Computed values

CaLi4N2 (space group No. 166) was studied in PBEsol, where its volume equals 12 Å³/atom.
Within PET-MAD-S 1.6+D3(BJ) (machine-learned potential), half-Heusler GePtTi ([111] axis strained uniaxially by +1%) is found to have a volume of 17 Å³/atom.
GeV (space group No. 8) (at 3 GPa) was studied in SevenNet-0 (machine-learned potential), where its volume equals 15 Å³/atom.
Within rVV10, GePb3C3Sn (space group Pmm2) is found to have a volume of 22 Å³/atom.
Within HSE06, MoNb2Ni3Ti6 (space group No. 65) is found to have a volume of 15 Å³/atom.
Hf3Te2 (space group No. 139) was studied in r2SCAN+D3(BJ), where its volume equals 25 Å³/atom.
Within SG4, Bi2Ni (space group No. 12) (at 0.5 GPa) is found to have a volume of 23 Å³/atom.
Ir3LaPt2 (space group No. 191) was studied in HSE06, where its volume equals 18 Å³/atom.
Cd2Hg2SSe3 (space group No. 156) was studied in LDA, where its volume equals 27 Å³/atom.
Ni4Ta (space group No. 87) was studied in PBEsol, where its volume equals 12 Å³/atom.
CaTlSbCl6 (space group P312) was studied in PET-OMAD-S (machine-learned potential), where its volume equals 32 Å³/atom.
Au2CoO2S2Sr2 (space group No. 139) was studied in r²SCAN, where its volume equals 17 Å³/atom.
InGa3P3As (space group R3m) was studied in rVV10, where its volume equals 23 Å³/atom.
Within HSE06, CHf3N3Nb (space group No. 123) is found to have a volume of 12 Å³/atom.
Within r²SCAN, As2Be2BiGe2P (space group No. 5) is found to have a volume of 21 Å³/atom.
Within PBEsol, BaLaPd2 (space group No. 123) is found to have a volume of 26 Å³/atom.
As4HgIn4Se (space group No. 160) was studied in r²SCAN, where its volume equals 29 Å³/atom.
Within PET-OMat-S+D3(BJ) (machine-learned potential), ClILi2 (space group No. 122) (ε_biax = -1.5% in the (001) plane) is found to have a volume of 24 Å³/atom.
CaN2Zr (space group No. 166) was studied in PBEsol, where its volume equals 13 Å³/atom.
Within r²SCAN, fcc Ir (space group No. 225) ([111] axis strained uniaxially by -0.75%) is found to have a volume of 14 Å³/atom. Experiment gives unstrained Ir (Fm-3m) a volume of 14.15 Å³/atom (diffraction).
Within SCAN+rVV10, Ca2F2S (space group No. 164) is found to have a volume of 17 Å³/atom.
Zr2Si (space group I4/mcm) was studied in r²SCAN, where its volume equals 19 Å³/atom. In the lab, it shows a volume of 19.39 Å³/atom (diffraction).
Within PBEsol, AlIn3P4 (space group No. 8) is found to have a volume of 24 Å³/atom.
AgAl2ISe3 (space group No. 8) was studied in PBEsol, where its volume equals 27 Å³/atom.